Simulation summary

LDA+U run on dittmarite-type KH2MnPO5 (100) surface, t_film = 5.7 Å (remark: not the ground state; doubtful: it includes the strain energy of another functional's geometry) finished: surface energy = 0.71 J/m2
DFT (PBEsol) run on Zn2In2O5 (11-20) surface (R3m), t_film = 5.2 Å finished: electron affinity = 4.69 eV
hybrid DFT (HSE06) run on In5P2As2Sb (010) surface (Cm), t_film = 8.6 Å finished: ionization energy = 5.34 eV
hybrid DFT (HSE06) run on BeAg2SnS4 (100) surface (I-4), t_film = 11.3 Å finished: mean distance to the nearest neighbour = 2.217 Å, distance between the film's outermost nuclei = 11.89 Å, shortest distance between two atoms = 1.982 Å
DSH run on Sr2TlSbO6 (R-3) finished: calculated widest gap near the Fermi level = 3.239 eV, calculated gap between filled and empty levels = 3.239 eV
HSE12 run on LiSc2BiO6 (R3), neutral point defect V(Bi), 40-site supercell finished: calculated widest gap near the Fermi level = 1.846 eV, calculated gap between filled and empty levels = 1.846 eV, net spin moment of the cell = 5 μB, largest spin moment on one atom = 0.825 μB
DFT (PBEsol) run on V2WRh (P4/mmm), point defect Co(Rh), sublattice concentration 1/8 finished: density of states within about 0.4 eV of the Fermi level = 1.038 states/eV per atom, spin polarisation near the Fermi level = 1.28 %, net spin moment of the cell = 1.545 μB, largest spin moment on one atom = 1.196 μB
RPA@r2SCAN run on FeCo3N4 (P-43m) (remark: doubtful: the cell and its end members may not have kept one structure) finished: energy of mixing from CoN and FeN in the F-43m structure = -11.84 meV/atom
DFT (PBEsol) run on NbMo2 (P-3m1) finished: lowest optical phonon at the zone centre (negative if imaginary) = 188.7 cm⁻¹
DFT (r2SCAN) run on Zr2FeIn (P4/mmm) (remark: doubtful: it relaxed to a cell whose proportions differ from the given one's by over 8%) finished: formation energy = -0.24 eV/atom
DFT (PBEsol) run on Ag8Ge (I4/mmm) finished: volume = 16.7 Å³/atom
HISS run on HfZrS2Se2 (Pm), 2D sheet, layer count 2 (remark: doubtful) finished: electron affinity = 4.93 eV
hybrid DFT (HSE06) run on Ag2CO3 (P-6), B substituting for C (site 1 of 3), 1 in 6 (remark: doubtful) finished: calculated widest gap near the Fermi level = 1.299 eV, net spin moment of the cell = 1 μB; vs measured: undoped Ag2CO3 (monoclinic, P21/m): band gap = 2.5 eV
hybrid DFT (HSE06) run on GdGa2 (P6/mmm) finished: calculated band gap = 0.00 eV
GAM run on Ti3Rh6FeCo2 (C2/m) (remark: not the ground state; doubtful: it relaxed to a cell whose proportions differ from the given one's by over 8%) finished: net magnetic moment = 0.73 μB/atom
v2-sregTM run on D03 Fe3Ga (Fm-3m) finished: density of states within about 0.4 eV of the Fermi level = 0.908 states/eV per atom, spin polarisation near the Fermi level = -39.46 %, largest spin moment on one atom = 2.332 μB; vs measured: ordered moment = 2.5 μB (for Fe)
DFT (r2SCAN) run on wolframite-type InNbO4, point defect Lu(Nb), 25% Lu substitution finished: net spin moment of the cell = 2 μB, largest spin moment on one atom = 0.593 μB
r2SCAN+SOC run on Y3InN2 (P6_3/mmc), point defect Ti(Y) (3-fold site), sublattice concentration 1/18 (remark: doubtful: it includes the strain energy of another functional's geometry) finished: substitution energy = 0.56 eV
r2SCAN+D3(BJ) run on Sr2TeI2 (P-3m1), point defect Se(Te), sublattice concentration 1/7 finished: substitution energy = -0.55 eV
DFT (r2SCAN) run on MgBeZn2O4 (100) surface (I-42m), t_film = 6.6 Å finished: ionization energy = 6.45 eV
DFT (r2SCAN) run on CaCrF5 (C2/c), point defect O(F) (site 2 of 3), sublattice concentration 1/20 finished: net spin moment of the cell = 11 μB, largest spin moment on one atom = 2.520 μB
r2SCAN+D3(BJ) run on Cu2Te (C2/m), neutral point defect V(Te), 24-site supercell finished: mean outward shift of the defect site's first shell of neighbours = -0.076 Å, largest shift of a host atom = 0.348 Å
HISS run on Mg2Ag2In (100) surface (P4/mbm), t_film = 11.3 Å finished: work function = 3.69 eV
r2SCAN+D3(BJ)-ATM run on hcp Al (P63/mmc) finished: density of states within about 0.4 eV of the Fermi level = 0.385 states/eV per atom